A substitutional Mo dopant in Ge (P-3m1) (1/36 substitution) was studied in DFT-r2SCAN, where its lattice parameter a equals 4.006 Å, its c lattice constant equals 6.610 Å, its mean dopant-site bond length (CN = 4) equals 2.494 Å and its volume change per atom equals 0.760 %.

Within DFT-HSE06, S on the O site in Cs3MoO3F3 (R3) (1/9 substitution) is found to have a lattice parameter a of 6.780 Å, a c lattice constant of 16.95 Å, an average distance from the dopant atom to the nearest neighboring atom of 2.256 Å and a volume change per atom of 3.839 %.

Within DFT-r2SCAN, Ga on the Pt site in Ti2RhPtCu2Al2 (P-4m2) (1/4 substitution) is found to have a lattice parameter a of 4.297 Å, a c lattice constant of 6.095 Å, a mean dopant-site bond length (CN = 8) of 2.676 Å and a volume change per atom of 0.163 %.

Bi on the Mg site (site 1 of 2) in MgCdTe2 (R3m) (1/8 substitution) was studied in DFT-r2SCAN, where its lattice parameter a equals 4.645 Å, its c lattice constant equals 45.20 Å, its mean dopant-site bond length (CN = 4) equals 3.141 Å and its volume change per atom equals 1.942 %.

Cd3Zn2Te5 (Cm) was studied in DFT-PBEsol, where its lattice parameter a equals 7.732 Å, its lattice parameter b equals 4.465 Å and its c lattice constant equals 18.52 Å.

HfMnAu4 (P4/mmm) was studied in DFT-r2SCAN, where its lattice parameter a equals 3.489 Å and its c lattice constant equals 8.721 Å.

Within DFT-HSE06, CdZn4S5 (Cm) is found to have a lattice parameter a of 12.93 Å, a lattice parameter b of 3.887 Å and a c lattice constant of 9.563 Å.

Te on the As site in In2AlPAs2 (I-4m2) (25% Te doping) was studied in DFT-r2SCAN, where its lattice parameter a equals 4.234 Å, its c lattice constant equals 18.09 Å, its mean dopant-site bond length (CN = 4) equals 2.859 Å and its volume change per atom equals 5.671 %.

Within DFT-r2SCAN, Ba2AuInO4 (P4/mmm) is found to have a lattice parameter a of 4.158 Å and a c lattice constant of 8.535 Å.

Within DFT-r2SCAN, Bi substituting for Mg in Mg2Cd3HgTe6 (P-4m2) (1 in 8) is found to have a lattice parameter a of 4.683 Å, a c lattice constant of 19.38 Å, a mean dopant-site bond length (CN = 4) of 3.060 Å and a volume change per atom of 1.692 %.

Within DFT-r2SCAN, Pt on the Cu site in 2H-ScCuO2 (1/8 substitution) is found to have a lattice parameter a of 3.207 Å, a c lattice constant of 11.47 Å, a mean dopant-site bond length (CN = 2) of 1.989 Å and a volume change per atom of 0.460 %.

Within DFT-r2SCAN, delafossite CuGaO2 (R-3m) is found to have a lattice parameter a of 2.966 Å and a c lattice constant of 17.15 Å. Experiment gives CuGaO2 (R-3m) a = 2.98 Å (delafossite).

Within DFT-r2SCAN, Pt substituting for Mg in Mg2Si (Fm-3m) (1 in 16) is found to have a lattice parameter a of 6.270 Å, a mean dopant-site bond length (CN = 4) of 2.606 Å and a volume change per atom of -2.709 %.

ScHfN (P3m1) was studied in DFT-r2SCAN, where its lattice parameter a equals 3.221 Å and its c lattice constant equals 5.263 Å.

YMn2Si (R3m) was studied in DFT-PBEsol, where its lattice parameter a equals 3.845 Å and its c lattice constant equals 15.14 Å.

Within DFT-PBEsol, LaMnIn5 (P4/mmm) is found to have a lattice parameter a of 4.682 Å, a c lattice constant of 7.633 Å, a density ρ of 7.620 g/cm^3, an average nearest-neighbor distance of 2.924 Å and an average bond length from Mn to its 8 closest atoms of 2.772 Å.

Cu on the Au site in Au2ZnGa2 (P63/mmc) (1/12 substitution) was studied in DFT-r2SCAN, where its lattice parameter a equals 4.029 Å, its c lattice constant equals 13.05 Å, its mean dopant-site bond length (CN = 8) equals 2.549 Å and its volume change per atom equals -1.308 %.

Within DFT-r2SCAN, LaYSbBi (R3m) is found to have a lattice parameter a of 4.556 Å and a c lattice constant of 22.27 Å.

Hf on the W site in VWCr2 (P4/mmm) (1/8 substitution) was studied in DFT-r2SCAN, where its lattice parameter a equals 4.194 Å, its c lattice constant equals 2.976 Å, its mean dopant-site bond length (CN = 8) equals 2.620 Å and its volume change per atom equals 1.020 %.

Ge on the As site (site 1 of 2) in InGa5P3As3 (Pmm2) (1/6 substitution) was studied in DFT-r2SCAN, where its lattice parameter a equals 3.981 Å, its lattice parameter b equals 11.98 Å, its c lattice constant equals 5.628 Å, its mean dopant-site bond length (CN = 4) equals 2.424 Å and its volume change per atom equals 0.155 %.

Ag3PS4 (Pmn21) was studied in DFT-r2SCAN, where its lattice parameter a equals 7.632 Å, its lattice parameter b equals 6.879 Å and its c lattice constant equals 6.533 Å. When it is measured, a = 7.638, b = 6.853, c = 6.498 Å (single crystal, 296 K, single-crystal XRD, on the paper's own axes).

Within DFT-r2SCAN, Cd substituting for Al in Cs2LiAlCl6 (Fm-3m) (1 in 4) is found to have a lattice parameter a of 10.17 Å, a mean dopant-site bond length (CN = 6) of 2.652 Å and a volume change per atom of 2.670 %.

Zr substituting for Ta (site 2 of 2) in LuScTa2O8 (P2) (1 in 4) was studied in DFT-r2SCAN, where its lattice parameter a equals 4.966 Å, its lattice parameter b equals 5.705 Å, its c lattice constant equals 5.215 Å, its mean dopant-site bond length (CN = 6) equals 2.108 Å and its volume change per atom equals 1.481 %.

Within DFT-r2SCAN, bcc Mo is found to have a lattice parameter a of 3.151 Å, a density ρ of 10.19 g/cm^3, an average nearest-neighbor distance of 2.729 Å and an average bond length from Mo to its 8 closest atoms of 2.729 Å. As measured, it has a = 3.147 Å (bcc, extrapolated to zero carbon content) and a density of 10.2 g/cm³ (bcc, 298 K).